{"compound": "Ga₄LaCa", "space_group": "Imm2", "method": "DFT-r2SCAN", "remark": "without LO-TO splitting", "maximum zone-center phonon frequency (no LO-TO splitting) [cm⁻¹]": 207}
{"compound": "ZrSc₂CaO₆", "space_group": "R3̄", "method": "MACE-MPA-0 (machine-learned potential)", "remark": "without LO-TO splitting", "maximum zone-center phonon frequency (no LO-TO splitting) [cm⁻¹]": 668}
{"compound": "1T-palladium diselenide", "system": "-1% uniaxial strain along [0001]", "expt.": "unstrained PdSe2 (orthorhombic puckered pentagonal layered, Pbca): highest zone-centre phonon 271.5 cm⁻¹ (300 K, Raman)", "method": "DFT-HSE06", "remark": "without LO-TO splitting", "maximum zone-center phonon frequency (no LO-TO splitting) [cm⁻¹]": 247}
{"compound": "GeSi₂C₂Sn", "space_group": "P3m1", "method": "DFT-PBEsol", "remark": "without LO-TO splitting", "maximum zone-center phonon frequency (no LO-TO splitting) [cm⁻¹]": 754}
{"compound": "Al₃FeMn₂", "space_group": "P4/mmm", "system": "+2.25% shear strain between [001] and [110]", "method": "DFT-PBEsol", "remark": "without LO-TO splitting", "maximum zone-center phonon frequency (no LO-TO splitting) [cm⁻¹]": 369}
{"compound": "MoTiGe₂Si₂", "space_group": "Amm2", "system": "+2% uniaxial strain along [001]", "method": "DFT-r2SCAN", "remark": "without LO-TO splitting", "maximum zone-center phonon frequency (no LO-TO splitting) [cm⁻¹]": 336}
{"compound": "PbCs₂I₂At₂", "space_group": "I4/mmm", "system": "at 1.5 GPa", "method": "DFT-r2SCAN", "remark": "without LO-TO splitting", "maximum zone-center phonon frequency (no LO-TO splitting) [cm⁻¹]": 113}
{"compound": "Ge2Bi2S5", "space_group": "P-3m1", "method": "DFT (LDA)", "remark": "without LO-TO splitting", "maximum zone-center phonon frequency (no LO-TO splitting) [cm⁻¹]": 275}
{"compound": "Mn₃MgSeSTe₂", "space_group": "Pm", "system": "on the lattice of MgCd3SeSTe2", "method": "DFT-PBEsol", "remark": "without LO-TO splitting", "maximum zone-center phonon frequency (no LO-TO splitting) [cm⁻¹]": 248}
{"compound": "ZnCdTe₂", "space_group": "Pmm2", "system": "+2% biaxial strain in the (001) plane", "method": "DFT-PBEsol", "remark": "without LO-TO splitting", "maximum zone-center phonon frequency (no LO-TO splitting) [cm⁻¹]": 181}
{"compound": "Ir₅Ru", "space_group": "Cmmm", "system": "+3% biaxial strain in the (001) plane, other dimensions held", "method": "DFT-PBEsol", "remark": "without LO-TO splitting", "maximum zone-center phonon frequency (no LO-TO splitting) [cm⁻¹]": 190}
{"compound": "W₃Nb₂C₂N₃", "space_group": "P6̄m2", "method": "MACE-MPA-0 (machine-learned potential)", "remark": "without LO-TO splitting", "maximum zone-center phonon frequency (no LO-TO splitting) [cm⁻¹]": 469}
{"compound": "Cd₂Ir", "space_group": "Fm3̄m", "system": "on the lattice of IrIn2", "method": "N12", "remark": "without LO-TO splitting", "maximum zone-center phonon frequency (no LO-TO splitting) [cm⁻¹]": 145}
{"compound": "Ga₄AsPSb₂", "space_group": "I4̄", "method": "B3LYP", "remark": "without LO-TO splitting", "maximum zone-center phonon frequency (no LO-TO splitting) [cm⁻¹]": 322}
{"compound": "rutile tin dioxide", "system": "+1.6% uniaxial strain along [110]", "expt.": "unstrained SnO2 (rutile, P42/mnm): highest zone-centre phonon 779.5 cm⁻¹ (powder, 80 K, Raman spectroscopy)", "method": "PET-OMat-S (machine-learned potential)", "remark": "without LO-TO splitting", "maximum zone-center phonon frequency (no LO-TO splitting) [cm⁻¹]": 691}
{"compound": "GaGd₃O", "space_group": "Pm3̄m", "method": "DFT-r2SCAN", "remark": "not the ground state; without LO-TO splitting", "maximum zone-center phonon frequency (no LO-TO splitting) [cm⁻¹]": 362}
{"compound": "GaIn₃Ca₂Te₈", "space_group": "Pm", "method": "HSEsol", "remark": "without LO-TO splitting", "maximum zone-center phonon frequency (no LO-TO splitting) [cm⁻¹]": 225}
{"compound": "CuAl3P2Se2", "space_group": "P-4m2", "method": "DFT-r2SCAN", "remark": "without LO-TO splitting", "maximum zone-center phonon frequency (no LO-TO splitting) [cm⁻¹]": 454}
{"compound": "Hg₂Y", "space_group": "P6/mmm", "method": "DFT-PBEsol", "remark": "without LO-TO splitting", "maximum zone-center phonon frequency (no LO-TO splitting) [cm⁻¹]": 136}
{"compound": "Zn₃CdS₃Se", "space_group": "R3m", "method": "DFT-r2SCAN", "remark": "without LO-TO splitting", "maximum zone-center phonon frequency (no LO-TO splitting) [cm⁻¹]": 310}
{"compound": "Au3Sn6BiSb2", "space_group": "C2/m", "system": "+1.5% uniaxial strain along [001], other dimensions held", "method": "DFT-PBEsol", "remark": "without LO-TO splitting", "maximum zone-center phonon frequency (no LO-TO splitting) [cm⁻¹]": 127}
{"compound": "Li₂GeSe₂Te", "space_group": "Imm2", "system": "+3% biaxial strain in the (001) plane, other dimensions held", "method": "DFT-r2SCAN", "remark": "without LO-TO splitting", "maximum zone-center phonon frequency (no LO-TO splitting) [cm⁻¹]": 326}
{"compound": "AlB₃N₃As", "space_group": "R3m", "method": "DFT-r2SCAN", "remark": "without LO-TO splitting", "maximum zone-center phonon frequency (no LO-TO splitting) [cm⁻¹]": 1165}
{"compound": "RhVSb", "space_group": "F4̄3m", "system": "at 7.5 GPa", "method": "MACE-MPA-0 (machine-learned potential)", "remark": "without LO-TO splitting", "maximum zone-center phonon frequency (no LO-TO splitting) [cm⁻¹]": 206}